According to DFT (LDA), HfZrSnSe₆ (P3m1) (remark: doubtful: it includes the strain energy of another functional's geometry) has an E_f of -0.77 eV/atom.

At the MACE-MPA-0 (machine-learned potential) level, AuMgBi (P3m1) shows a mean atomic volume of 24.1 Å³ per atom.

According to PET-MAD-S 1.6 (machine-learned potential), Cu2Ga2SeTe3 (Cm) has a mean atomic volume of 26.1 Å³ per atom.

At the DFT-PBEsol level, MoCu₅ (P6̄2m) shows an E_f of 0.21 eV/atom.

At the SevenNet-l3i5 (machine-learned potential) level, UFe₂Si₂ (I4/mmm) ((001)-plane biaxial strain: +2.25%) shows a lowest zone-center optical phonon frequency (negative if imaginary) of 92.96 cm-1.

According to DFT-PBEsol, lead metastannate (Pnma) (under an applied pressure of 6 GPa) has a computed Eg^dir of 1.995 eV. Experimentally, PbSnO3 (Fd-3m) at ambient pressure has a band gap of 2.8 eV (powder, UV-vis diffuse reflectance).

According to LDA (VWN), Mo₂Mn (I4/mmm) (remark: not the ground state) has a net magnetic moment μ of 0.42 μB/atom.

At the DFT-PBEsol level, PdIn₂F₅ (P4/mmm) ((001)-plane biaxial strain: +1%) shows a density of electronic states g(E) within roughly 0.2 eV on either side of the Fermi level of 0.066 states/eV per atom, a strain energy per atom of -0.086 meV per atom and a half-trace of the in-plane stress tensor (compression negative) of 0.414 GPa.

According to DFT-HSE06, Au₄Ag₂Cd₃ (C2/m) ((010)-plane biaxial strain: -0.8%) has a density of electronic states g(E) within roughly 0.2 eV on either side of the Fermi level of 0.243 states/eV per atom, a strain energy per atom of 1.104 meV per atom and a half-trace of the in-plane stress tensor (compression negative) of -1.381 GPa.

According to MS2, TiPt₅P (P4/mmm) ((001)-plane biaxial strain: +2%) has a density of electronic states g(E) within roughly 0.2 eV on either side of the Fermi level of 0.624 states/eV per atom.

According to HISS, Ge₄Si₇C (P3m1) ((0001)-plane biaxial strain: +0.75%) has a computed VBM–CBM gap of 0.18 eV.

At the HSE12s level, NiAl4 (I4/m) shows a density of electronic states g(E) within roughly 0.2 eV on either side of the Fermi level of 0.336 states/eV per atom.

According to r²SCAN+D3(BJ), Al2Se5 (C2/m) (at 4.5 GPa) has a CBM effective mass of 0.26 m0.

According to DFT-r2SCAN, CaMgF4 (Cmcm) has an E_f of -3.96 eV/atom.

According to WC, Cs2SeCl2Br4 (I4/mmm) (remark: doubtful) has a directionally averaged hole effective mass (harmonic mean) of 1.214 m0.

At the PET-MAD-S 1.6 (machine-learned potential) level, RaAgSF (P4/nmm) shows a bulk modulus of 50 GPa.

At the r²SCAN-L level, carbon dioxide (Pbcn) (under an applied pressure of 1.5 GPa) shows a computed Eg^dir of 6.908 eV.

According to DFT-PBEsol, Ga₄Al₄P₅As₃ (Pmm2) (remark: doubtful) has a CBM effective mass of 0.25 m0.

At the PBEsol+DMFT level, Zr₂Mn₆B (Fm3̄m) shows a largest screened d-shell local moment in the paramagnetic phase of 1.560 Bohr magnetons, a max. instantaneous d moment of 2.463 Bohr magnetons and a quasiparticle mass enhancement of 2.899.

According to DFT-PBEsol, Cu2CdSnTe4 (Aem2) (remark: doubtful: it relaxed to a cell whose proportions differ from the given one's by over 8%) has a longitudinal acoustic velocity (polycrystalline average) of 3.351 km s⁻¹, a shear sound speed (polycrystalline) of 1.563 km s⁻¹ and a θD^el of 169.5 K.

According to DFT-PBEsol, WMn₄Al (F4̄3m) has an elastic tensor component C44 of 100.8 GPa, a Poisson's ratio (Hill) of 0.328, a longitudinal acoustic velocity (polycrystalline average) of 5.983 km s⁻¹, a shear sound speed (polycrystalline) of 3.026 km s⁻¹ and a θD^el of 443.1 K.

According to DFT-PBEsol, V₆NO (R3̄) (remark: doubtful: the cell is unstable against strain in DFT) has an elastic tensor component C11 of 251.9 GPa, an elastic tensor component C12 of 268.1 GPa, an elastic tensor component C13 of 166.2 GPa, an elastic tensor component C33 of 386.2 GPa and an elastic tensor component C44 of -30.87 GPa.

According to r²SCAN+D3(BJ), C10H24Cu2N4O8 (P-1) (at 1 GPa) (remark: not the ground state) has a mean atomic volume of 7.9 Å³ per atom. Experimentally, C10H24Cu2N4O8 (P-1) at ambient pressure has a volume of 8.57 Å³/atom (123 K, diffraction).

According to DFT-HSE06, CsVSb (P4/nmm) has a largest single-site spin moment (m_max) of 1.983 Bohr magnetons.

According to MS-PBEl, RbKAuBr4 (Pmmm) has a density of electronic states g(E) within roughly 0.2 eV on either side of the Fermi level of 0.418 states/eV per atom.

According to MACE-MPA-0+D3(BJ) (machine-learned potential), SnIBr₂ (C2/m) (remark: without LO-TO splitting) has a maximum zone-center phonon frequency (no LO-TO splitting) of 260 cm-1.

According to DFT-HSE06, Mg₂Zn₃S₂Te₃ (R3m) (ε_[11̄00] = -2%, uniaxial) has a computed VBM–CBM gap of 1.53 eV.

At the PET-OMat-S (machine-learned potential) level, Ag₃AuZn (C2/c) shows a mean atomic volume of 17.2 Å³ per atom.

At the DFT-PBEsol level, CdSe (P63/mmc) (started as NiAs type) shows a density of electronic states g(E) within roughly 0.2 eV on either side of the Fermi level of 0.058 states/eV per atom.

According to DFT (LDA), ZrNi₃Ge₂ (P6₃/mmc) has a density of electronic states g(E) within roughly 0.4 eV on either side of the Fermi level of 0.636 states/eV per atom.

According to PET-OMAD-S (machine-learned potential), TlTe₂ (C2/m) (remark: without LO-TO splitting) has a maximum zone-center phonon frequency (no LO-TO splitting) of 154 cm-1.

At the PET-OMAD-S (machine-learned potential) level, BaAsP₂ (P1̄) shows a shear modulus (VRH average) of 23.94 GPa, an isotropic Young's modulus in the Voigt–Reuss–Hill (VRH) scheme of 60.54 GPa, a Poisson's ratio (Hill) of 0.265, a longitudinal acoustic velocity (polycrystalline average) of 4.052 km s⁻¹, a shear sound speed (polycrystalline) of 2.293 km s⁻¹ and a θD^el of 259.6 K.